Measurements on NiSi (Pnma) find a = 5.173, b = 3.338, c = 5.605 Å (diffraction, on the paper's own axes). DFT (PBE) gives orthorhombic NiSi (Pnma, #62) a cell length a of 5.174 angstrom, a b-axis length of 3.366 angstrom and a lattice parameter c of 5.615 angstrom. In the lab, WO2 (P21/c) shows a = 4.86, c = 2.77 Å (distorted rutile, rutile-type tetragonal cell of distorted structure, on the paper's own axes). r2SCAN+rVV10 predicts that monoclinic WO2 (P2_1/c, #14) has a cell length a of 5.546 angstrom, a b-axis length of 4.905 angstrom, a lattice parameter c of 5.657 angstrom and a lattice parameter β of 120.73 °. As measured, W10O29 (P2/m) has a = 12.08, b = 3.782, c = 23.62 Å (polycrystal, powder X-ray diffraction, on the paper's own axes). r2SCANh predicts that Magnéli phase W10O29 has a cell length a of 12.022 angstrom, a b-axis length of 3.765 angstrom, a lattice parameter c of 23.638 angstrom and a lattice parameter β of 94.26 °. In experiments on Ni2P (P-62m), a = 5.857 Å (Fe2P type, XRD). r2SCAN meta-GGA predicts that hexagonal Ni2P has a cell length a of 5.816 angstrom and a lattice parameter c of 3.365 angstrom. LAK gives Bi2Mo2O9 (P21/c) a cell length a of 12.015 angstrom, a b-axis length of 10.956 angstrom, a lattice parameter c of 17.065 angstrom and a lattice parameter β of 134.67 °. When MgCs2Ge3Se8 (P212121) is measured, a = 7.663, b = 12.724, c = 17.772 Å (293 K, diffraction, on the paper's own axes). r2SCANh predicts that MgCs2Ge3Se8 (P2_12_12_1, #19) has a cell length a of 7.735 angstrom, a b-axis length of 13.219 angstrom and a lattice parameter c of 17.883 angstrom. Experimentally, EuSe (Fm-3m) has a = 6.191 Å (298 K). vdW-DF2 predicts that rock-salt EuSe (Fm-3m, #225) has a cell length a of 6.293 angstrom. Experiment gives GdC2 (I4/mmm) a = 3.718, c = 6.275 Å (diffraction). optB86b-vdW gives CaC2-type GdC2 a cell length a of 3.703 angstrom and a lattice parameter c of 6.255 angstrom. Measurements on Al5Y3O12 (Ia-3d) find a = 12.002 Å (garnet). r2SCAN+rVV10 gives YAG (Al5Y3O12) a cell length a of 11.984 angstrom. As measured, RuHf (Pm-3m) has a = 3.233 Å (diffraction). OFR2 predicts that B2 RuHf (Pm-3m, #221) has a cell length a of 3.213 angstrom. In experiments on MnAs (P63/mmc), a = 3.724, c = 5.706 Å (α, NiAs type). revPBE predicts that alpha-MnAs (P6_3/mmc, #194) has a cell length a of 3.730 angstrom and a lattice parameter c of 5.559 angstrom. Measurements on LuSi (Cmcm) find a = 4.15, c = 3.75 Å (on the paper's own axes). DFT (PBE) gives LuSi (Cmcm) a cell length a of 4.151 angstrom, a b-axis length of 10.274 angstrom and a lattice parameter c of 3.758 angstrom. In the lab, AlSc (Pm-3m) shows a = 3.45 Å (CsCl type, 298 K). r2SCAN+D4 predicts that CsCl-type AlSc has a cell length a of 3.358 angstrom. As measured, Ti5Si3 (P63/mcm) has a = 7.456, c = 5.149 Å (polycrystal, 295 K, X-ray diffraction). RPBE gives Mn5Si3-type Ti5Si3 a cell length a of 7.519 angstrom and a lattice parameter c of 5.172 angstrom. Experiment gives TlHgCl3 (Pnma) a = 9.16, b = 4.355, c = 14.04 Å (powder X-ray diffraction, on the paper's own axes). HSE06 hybrid DFT gives TlHgCl3 (Pnma) a cell length a of 9.895 angstrom, a b-axis length of 4.491 angstrom and a lattice parameter c of 14.244 angstrom. When LaB6 (Pm-3m) is measured, a = 4.157 Å (single crystal, possible B vacancies, X-ray diffraction). revPBE gives LaB6 (Pm-3m) a cell length a of 4.175 angstrom. Experimentally, GaPtMn (P63/mmc) has a = 4.328, c = 5.576 Å (diffraction). optB88-vdW gives hexagonal GaPtMn a cell length a of 4.345 angstrom and a lattice parameter c of 5.529 angstrom. Experimentally, In2CdTe4 (I-4) has a = 6.19 Å. HSEsol gives defect chalcopyrite In2CdTe4 a cell length a of 6.260 angstrom and a lattice parameter c of 12.365 angstrom. As measured, TaSi2 (P6422) has a = 4.78, c = 6.564 Å (hexagonal). LAK predicts that C40 TaSi2 (P6422) has a cell length a of 4.803 angstrom and a lattice parameter c of 6.574 angstrom. In experiments on NiS (P63/mmc), a = 9.616 Å (hexagonal). AM05 predicts that α-NiS (P63/mmc) has a cell length a of 3.403 angstrom and a lattice parameter c of 5.064 angstrom. As measured, VEuO4 (I41/amd) has a = 7.236, c = 6.366 Å (powder XRD at ambient conditions). revPBE+D3 predicts that tetragonal VEuO4 (I4_1/amd, #141) has a cell length a of 7.281 angstrom and a lattice parameter c of 6.406 angstrom. MS2 gives fcc Cs a cell length a of 7.848 angstrom. Experiment gives ScN (Fm-3m) a = 4.505 Å (NaCl type). MS2 predicts that cubic ScN has a cell length a of 4.494 angstrom. In the lab, LuNaS2 (R-3m) shows a = 3.891, c = 19.85 Å (300 K, diffraction). r2SCAN+D4 gives LuNaS2 (R-3m, #166) a cell length a of 3.875 angstrom and a lattice parameter c of 19.715 angstrom.